Ti6PtAl2 (P-62m, No. 189); MACE-MPA-0 (machine-learned potential) (remark: without LO-TO splitting); highest optical phonon frequency at Γ 303 1/cm
MnFe2Al3 (Cmmm, No. 65), at 6 GPa; PBEsol+DMFT; largest paramagnetic-state d-shell local moment at long times 2.312 μ_B; max. instantaneous d moment 2.733 μ_B
Cr3Co (Pm-3n, No. 223), -1.6% uniaxial strain along [001]; HSEsol; DOS near EF (about ±0.2 eV) 0.386 states/eV per atom; degree of spin polarisation around EF 41.27 %; largest single-site spin moment (m_max) 1.885 μ_B
Ta2RuPt (Cmmm, No. 65), +1.6% uniaxial strain along [001]; LDA; DOS near EF (about ±0.2 eV) 0.549 states/eV per atom
Sr2TiNbO6 (Fm-3m, No. 225); PBEsol; DOS near EF (about ±0.2 eV) 0.203 states/eV per atom; GH 104.0 GPa; VRH Young's modulus 262.9 GPa; elastic stiffness constant C11 363.0 GPa; elastic stiffness constant C12 96.04 GPa; elastic stiffness constant C44 88.01 GPa
LaYbH2O4 (Pm), -1.6% biaxial strain in the (100) plane; HSE06+BSE; reflectance R at λ = 589 nm 11.32 %; n at 589 nm 2.014
SnZnSSe (R3m, No. 160); PBEsol; lowest q = 0 optical phonon frequency ν_opt (minus sign if imaginary) 24.55 1/cm
C4H10Se (P21), at 1 GPa; mTASK; directionally averaged hole effective mass (harmonic mean) 5.130 m₀
Mo2O3 (R-3c), -1% uniaxial strain along [11-20]; PET-MAD-S 1.6 (machine-learned potential); V/N 10 Å3/atom
Co4CuAg (P4/mmm, No. 123); PBEsol; computed electronic band gap 0.0 eV
Ca3BeN2O (P4/mmm, No. 123); HSE06; bulk modulus K 98 GPa
LuPd3Au (P1, No. 1), P1 order with 44% unlike pairs; HSE06; DOS near EF (about ±0.4 eV) 0.378 states/eV per atom
K2HgSiTe4 (P4/nbm, No. 125), P-42m order with 100% unlike pairs; SOGGA; formation energy from the elements -0.5 eV per atom
LaScCu2O4 (P-3m1, No. 164); GAM; lowest q = 0 optical phonon frequency ν_opt (minus sign if imaginary) -53.88 1/cm
Ta3Cr4 (I4/mmm, No. 139); HSE06; computed electronic band gap 0.0 eV
NbW3S3Se5 (P3m1), +2% biaxial strain in the (0001) plane, other dimensions held; r2SCAN-L; DOS near EF (about ±0.4 eV) 0.248 states/eV per atom
Zr2PdCu (P4/mmm, No. 123), -1% uniaxial strain along [110]; r²SCAN; DOS near EF (about ±0.2 eV) 1.036 states/eV per atom; mean Fermi velocity ⟨vF⟩ 3.198 10⁵ m/s; energy difference ΔE with respect to the unstrained lattice 0.325 meV atom⁻¹; σ (uniaxial, tension positive) -0.797 GPa
TaNbTe (P4mm, No. 99); LDA (remark: doubtful: it includes the strain energy of another functional's geometry); formation energy from the elements -0.3 eV per atom
Co2Pd4Ni3 (C2/m, No. 12); BEEF-vdW; DOS near EF (about ±0.2 eV) 1.184 states/eV per atom; degree of spin polarisation around EF -75.49 %; largest single-site spin moment (m_max) 1.885 μ_B
P2S2Se (R-3m, No. 166); HSE06+D3(BJ); average electron effective mass 0.16 m₀
K3RbCl8F4 (I4/mmm); HSE06; formation energy from the elements -1.4 eV per atom
CaFeIrGe2 (F222, No. 22), F222 order; EV93; magnetic moment per atom 0.4 Bohr magnetons per atom
cubic LaTiO3, at 8 GPa; r²SCAN; V/N 12 Å3/atom; vs expt.: LaTiO3 (Pm-3m) at ambient pressure: volume 12.05 Å³/atom (diffraction)
Ta5Cr4Mo (P4/mmm, No. 123), on the lattice of Ta5W4Mo; r²SCAN; computed electronic band gap 0.0 eV